- TaMoN (space group P4/nmm): r2SCAN-L V/N 12.5 Å³ per atom [experiment: volume = 12.34 Å³/atom (diffraction)]
- ScHfNi (space group P4/nmm): DFT-PBEsol E<sub>f</sub> -0.27 eV/atom
- NiSc<sub>2</sub>SiO<sub>6</sub> (space group R-3): DFT-r2SCAN V/N 9.8 Å³ per atom
- MgYPdGa (space group F-43m): BEEF-vdW calculated bandgap energy 0.00 eV
- Mg<sub>2</sub>V<sub>2</sub>O<sub>7</sub> (space group C2/m): PET-OMAD-S (machine-learned potential) (remark: without LO-TO splitting) top zone-centre optical mode 895 cm-1
- Sc<sub>3</sub>VRu<sub>4</sub> (space group P4/mmm): SevenNet-0 (machine-learned potential) elastic stiffness coefficient c<sub>44</sub> 44.87 GPa, Poisson's ratio (Hill) 0.391, polycrystalline P-wave velocity 5.579 km/s, transverse acoustic velocity v<sub>T</sub> in polycrystalline form 2.365 km/s, Debye characteristic temperature from elastic data 318.2 K
- Ta2NbRu (space group P4/mmm), -0.75% biaxial strain in the (100) plane: DFT-HSE06 V/N 16.4 Å³ per atom
- VMo<sub>2</sub>Mn (space group F-43m): MACE-MPA-0 (machine-learned potential) V/N 14.0 Å³ per atom
- B1 NaF, -1.5% biaxial strain in the (111) plane: HLE17 calculated min. direct gap 8.592 eV [experiment: unstrained NaF (Fm-3m): band gap = 11.5 eV]
- ordered Na<sub>0.75</sub>Li<sub>1.25</sub>S (space group Pm): DFT-HSE06 V/N 17.9 Å³ per atom
- ZnPt<sub>2</sub>Si<sub>2</sub> (space group C2/m): DFT-HSE06 (remark: without LO-TO splitting) top zone-centre optical mode 451 cm-1
- ordered Ta<sub>0.5</sub>Nb<sub>0.5</sub>B<sub>2</sub> (space group Pmmm), 1 + 1 superlattice: AM05 E<sub>f</sub> -0.78 eV/atom
- Cr<sub>2</sub>MoVN<sub>4</sub> (space group P3m1): DFT-r2SCAN a 2.760 Å, c lattice constant 10.53 Å, volumetric mass density 7.340 g/cc, average nearest-neighbor distance 2.055 Å
- Ga<sub>3</sub>P<sub>2</sub>As (space group P3m1), -2.25% biaxial strain in the (0001) plane, other dimensions held: PBE0@PBE calculated bandgap energy 2.46 eV
- Ca3In3S3I2Cl (space group Cm): r2SCAN+rVV10 (remark: doubtful) m<sub>e</sub>* 1.02 m_e
- Sc<sub>2</sub>TiGaC (space group P4/mmm): HISS calculated bandgap energy 0.00 eV
- CdZn<sub>4</sub>SSe<sub>4</sub> (space group R3m): DFT-PBEsol (remark: doubtful) static dielectric constant ε<sub>0</sub> 10.5
- Sr<sub>2</sub>RuCuSi<sub>2</sub> (space group P-4m2): mBEEF (remark: doubtful: it includes the strain energy of another functional's geometry) E<sub>f</sub> -0.36 eV/atom
- monoclinic HfO<sub>2</sub>: DFT-HSE06 V/N 11.4 Å³ per atom [experiment: volume = 11.53 Å³/atom (diffraction)]
- Mg<sub>3</sub>SnO (space group Pm-3m): DFT (LDA) (remark: without LO-TO splitting) top zone-centre optical mode 335 cm-1
- Mg<sub>2</sub>Mn<sub>2</sub>S<sub>3</sub>Te (space group Pm): DFT-r2SCAN direction-averaged hole mass m<sub>h</sub> (harmonic mean) 0.504 m_e, highest spin moment of any atom 4.257 μ_B
- AgNi2InSb (space group P3m1): DFT-PBEsol (remark: without LO-TO splitting) top zone-centre optical mode 241 cm-1
- Ta<sub>5</sub>Mo<sub>2</sub> (space group R-3m): WC electronic DOS in a window of about ±0.2 eV centered on the Fermi energy 0.972 states/eV per atom
- Rb<sub>2</sub>BiSbO<sub>4</sub> (space group C2), -1.5% uniaxial strain along [100]: DFT-r2SCAN lowest ω<sub>opt</sub>(Γ) (< 0 if imaginary) 56.48 cm-1, average high-frequency dielectric constant 3.580, n<sub>∞</sub> (orientational average) 1.892
- AgNaSn2Br6 (space group R3): DFT-HSE06 E<sub>f</sub> -0.97 eV/atom
- NaBC (space group P63/mmc), +3% biaxial strain in the (0001) plane: PET-OMat-S (machine-learned potential) total energy per atom referenced to zero strain 27.30 meV atom⁻¹, mean in-plane normal stress in the tension-positive convention 14.27 GPa
- RhAl<sub>2</sub> (space group Cmcm): DFT-r2SCAN V/N 14.0 Å³ per atom
- CuGaSiSe<sub>4</sub> (space group I-4): PET-OMAD-S (machine-learned potential) elastic stiffness coefficient c<sub>44</sub> 39.15 GPa, Poisson's ratio (Hill) 0.246, polycrystalline P-wave velocity 3.987 km/s, transverse acoustic velocity v<sub>T</sub> in polycrystalline form 2.314 km/s, Debye characteristic temperature from elastic data 270.5 K
- Cs<sub>2</sub>HgPbS<sub>4</sub> (space group C2): LAK m<sub>e</sub>* 0.60 m_e
- tetragonal ZrO<sub>2</sub>: AM05 calculated min. direct gap 4.101 eV [experiment: ZrO2 (tetragonal, P42/nmc): smallest direct gap = 5.87 eV (film, nanostructure, 5 nm layers in Al2O3 nanolaminate, Al2O3 absorption subtracted, optical transmission and reflection)]
- ScVB<sub>4</sub> (space group Immm): DFT-PBEsol E<sub>f</sub> -0.86 eV/atom
- delta′-NbN (space group P63/mmc), at 10 GPa: DFT (LDA) calculated bandgap energy 0.00 eV [experiment: NbN (Fm-3m) at ambient pressure: band gap = 0 eV (a metal, no gap)]